DFT results

[r2SCAN meta-GGA] orthorhombic BaSrTi2O6 (space group Amm2): calculated minimum direct band gap = 2.750 eV [measured: BaSrTi2O6 (alloy, Pm-3m): smallest direct gap 3.96 eV (film, optical transmittance)]
[rSCAN] HfZrSi2O8 (space group I-4m2): calculated minimum direct band gap = 5.715 eV